First-principles data

Zn₂SiO₄ (space group I4̄2m), +1% strain applied along the [001] axis by rigid-ion Morse (force field) → volume 12.3 Å³/atom; vs experiment: unstrained Zn2SiO4 (R-3): volume = 12.46 Å³/atom (diffraction)
VPd2Ag (space group P4/mmm) by LDA → volume 14.2 Å³/atom
MgPb₃SnS₅ (space group R3m), -2.4% strain applied along the [0001] axis by PET-OMAD-S (machine-learned potential) → volume 23.5 Å³/atom
Cs₂RbRhCl₆ (space group Fm3̄m) by PBEsol → volume 30.6 Å³/atom
PbSi3 (space group C2/m) by PET-OMat-S (machine-learned potential) → volume 24.8 Å³/atom
GeSe₂O₆ (space group P2₁/c) by MACE-MPA-0+D3(BJ) (machine-learned potential) (remark: doubtful: it relaxed to a cell whose proportions differ from the given one's by over 8%) → volume 14.0 Å³/atom
Al5AsSb4 (space group Imm2) by vdW-DF2 → volume 31.2 Å³/atom
Bi₄Se₃STe₂ (space group Pm) by SevenNet-l3i5+D3(BJ) (machine-learned potential) → volume 29.8 Å³/atom